Simulation summary

When BaOs2O6 (barium osmium oxide) (P4/mmm) is calculated with DFT-r2SCAN, the bulk modulus K is 213 GPa. When the (100) surface of BaCdSnTe4 (Ama2) is calculated with r2SCAN+rVV10, the E_surf is 0.5 J m-2. When Bi3O2SeSCl (I4mm) is calculated with DFT-HSE06, the B (HSE06) is 48 GPa, the HSE06 shear modulus G is 20 GPa and the HSE06 Young's modulus is 54 GPa. When In5Ge3 (P-1) is calculated with DFT-r2SCAN, the V/N is 26 Å³ per atom. When Ru3P4 (P21/m) is calculated with r2SCAN+rVV10, the ΔEf is -0.6 eV atom⁻¹. When AlPO4 (P-43m) is calculated with DD-r2SCANH, the calculated energy gap is 9.1 eV. As measured, AlPO4 (phase not stated) has an optical gap of 8.1 eV. When PdGaS3 (palladium gallium sulfide) (Imm2) is calculated with r2SCAN+rVV10, the ΔEf is -0.5 eV atom⁻¹. We ran DFT-r2SCAN on Nb7WMn4Ge2 (niobium tungsten manganese germanide) (Pmm2) and found that its largest atom-resolved magnetic moment is 2.90 Bohr magnetons, its saturation magnetic polarisation Js is 0.00 T, its modulus of the electron spin polarization P(EF) is 0.00 % and its energy of the lowest non-ferromagnetic order relative to the ferromagnetic state is -95 meV per magnetic atom. When CuGaSn2O6 (copper gallium tin oxide) (C2/m) (NSP calculation) is calculated with r2SCAN+rVV10, the ΔEf is -1.7 eV atom⁻¹. We ran DFT-r2SCAN on the (11-20) surface of LiCaFeN2 (P3m1) and found that its E_surf is 1.2 J m-2. When Tl2Hg3Te4 (thallium mercury telluride) (P2_1) is calculated with r2SCAN+rVV10, the ρ is 8.70 g/cc and the E_coh per atom is 2.08 eV atom⁻¹. We ran r2SCAN+rVV10 on ZrF4 (zirconium fluoride) (Cmcm) and found that its V/N is 13 Å³ per atom. Measurements on ZrF4 (P42/m) find a volume of 12.04 Å³/atom (293 K, diffraction). When intermetallic Y2FeNi (I4_1md) is calculated with DFT-r2SCAN, the ΔEf is -0.1 eV atom⁻¹. When monoclinic WO2 (NSP calculation) is calculated with DFT-r2SCAN, the ρ is 10.77 g/cc, the E_coh per atom is 6.64 eV atom⁻¹ and the DOS at the Fermi level is 0.129 per eV per atom. Experiment gives WO2 (monoclinic, P21/c) a density of 10.82 g/cm³ (X-ray density) and a cohesive energy of 6.6854 eV per atom (0 K). When intermetallic Ti2Mn2FeAl (Cmcm) is calculated with DFT-r2SCAN, the V/N is 14 Å³ per atom. We ran r2SCAN0 on BeF2 (beryllium fluoride) (C2/c) and found that its ΔEf is -3.6 eV atom⁻¹. Measurements on BeF2 (phase not stated) find a formation enthalpy of -1014 kJ/mol (298 K).